formula, space group, system, functional, remark, result, measured
NiCu₂Te₃, "P6̄m2, #187", -, DFT-r2SCAN, doubtful: it includes the strain energy of another functional's geometry, ΔH_f 0.00 eV per atom, -
BaPbSn2O6, P4/mmm, -, DFT-HSE06, -, calculated band gap 2.85 eV, -
Ti₂Zr₃Hf₃O₁₆, "C2, #5", "biaxial ε_∥ = +0.5%, (010) plane", SevenNet-l3i5 (machine-learned potential), -, energy difference ΔE with respect to the unstrained lattice 0.508 meV/atom; mean in-plane stress σ_∥ (positive = tensile) 1.383 GPa, -
Cd₂Zn₂Se₃Te, "P3m1, #156", -, SevenNet-0 (machine-learned potential), -, lowest ω_opt(Γ) (< 0 if imaginary) 27.95 cm-1, -
InGaScAs3, I4mm, -, MACE-MPA-0 (machine-learned potential), -, ΔH_f -0.43 eV per atom, -
WGeSi, "I4mm, #107", -, PET-OMat-S (machine-learned potential), -, shear modulus (VRH average) 138.2 GPa; Hill Young's modulus E_H 333.1 GPa; elastic stiffness constant C11 325.8 GPa; elastic stiffness constant C12 136.8 GPa; elastic stiffness constant C13 91.95 GPa; elastic stiffness constant C33 403.9 GPa, -
Al₅Ga₂ScN₈, "P4̄2m, #111", -, PET-MAD-S 1.6 (machine-learned potential), -, bulk modulus 190 GPa, -
Sn₅SbAs₆, "Cm, #8", "(100)-plane biaxial strain: +1%, cell clamped out of plane", DFT-PBE, -, mean nearest-neighbour distance 2.713 Å; shortest center-to-vertex distance in the Sb coordination polyhedron 2.692 Å; maximum distance from Sb to its first-shell neighbors 2.796 Å, -
Ni₆GeSi, "P4/mmm, #123", [001] axis strained uniaxially by +2%, PET-OMat-S (machine-learned potential), -, energy difference ΔE with respect to the unstrained lattice 2.639 meV/atom; uniaxial stress (tension positive) 3.849 GPa, -
InS, C2/m, -, SCAN, doubtful: it includes the strain energy of another functional's geometry, ΔH_f -0.67 eV per atom, InS (Pnnm): formation enthalpy -138.1 kJ/mol (298.15 K)
InB3N3Sb, Pmm2, -, PBE+D3(BJ), -, average volume per atom 19.5 Å³/atom, -
YMn6Sn6, P6/mmm, +1.2% uniaxial strain along [0001], DFT-PBE, -, unit cell dimension a 5.443 Å; lattice parameter c 9.098 Å; D_calc 8.045 g cm⁻³; mean nearest-neighbour distance 2.774 Å; shortest center-to-vertex distance in the Mn coordination polyhedron 2.721 Å; maximum distance from Mn to its first-shell neighbors 2.827 Å, "unstrained YMn6Sn6 (HfFe6Ge6-type hexagonal, P6/mmm): a = 5.54, c = 9.02 Å (300 K, x-ray diffraction)"
PtNiSi4, R-3m, at 2.5 GPa, PW91, -, DOS within ~0.2 eV of E_F 0.319 states/eV per atom, -
Cd₂SSe, "P4/nmm, #129", 1.5 GPa, rVV10, -, average volume per atom 22.1 Å³/atom, -
Hf4Se3S5, Cm, Cm order with 58% unlike pairs, r2SCAN+rVV10+SOC, doubtful: it includes the strain energy of another functional's geometry, ΔH_f -1.75 eV per atom, -
Ba2FeTaO6, P4/mmm, +4.5% shear strain between [001] and [110], LAK, -, total magnetic moment per atom 0.49 μB per atom, -
SnS₂, -, nanosheet, PBE+SOC, -, E_vac − E_CBM 4.45 eV, -
Al₂GaScO₆, "R3, #146", "R3 ordering, 38% unlike pairs", DFT-PBEsol, -, ΔH_f -2.94 eV per atom, -
AlGa₂In₃P₆, "C222, #21", -, DFT-PBEsol, -, ΔH_f -0.32 eV per atom, -
In₂PSb, "P4̄m2, #115", -, PET-MAD-S 1.6 (machine-learned potential), -, shear modulus (VRH average) 24.36 GPa; Hill Young's modulus E_H 63.27 GPa; elastic stiffness constant C11 90.11 GPa; elastic stiffness constant C12 24.96 GPa; elastic stiffness constant C13 41.60 GPa; elastic stiffness constant C33 74.62 GPa, -
SrSn2As2, R-3m, +0.8% biaxial strain in the (0001) plane, MACE-MPA-0 (machine-learned potential), -, energy difference ΔE with respect to the unstrained lattice 0.745 meV/atom; mean in-plane stress σ_∥ (positive = tensile) 0.527 GPa, -
Ta₂Ti₂Si₃Ge, "Pmm2, #25", -, DFT-PBE, -, unit cell dimension a 3.596 Å; lattice parameter b 4.603 Å; lattice parameter c 7.542 Å; D_calc 8.173 g cm⁻³; mean nearest-neighbour distance 2.578 Å; shortest center-to-vertex distance in the Ge coordination polyhedron 2.630 Å, -
CoRh, "P6₃/mmc, #194", -, PW91, -, calculated band gap 0.00 eV, -
AlSc₅N₆, "C2/m, #12", -, DFT-PBE, -, unit cell dimension a 13.74 Å; lattice parameter b 3.148 Å; lattice parameter c 6.285 Å; D_calc 4.213 g cm⁻³; mean nearest-neighbour distance 2.192 Å; interaxial angle β in the conventional cell 103.2 °, -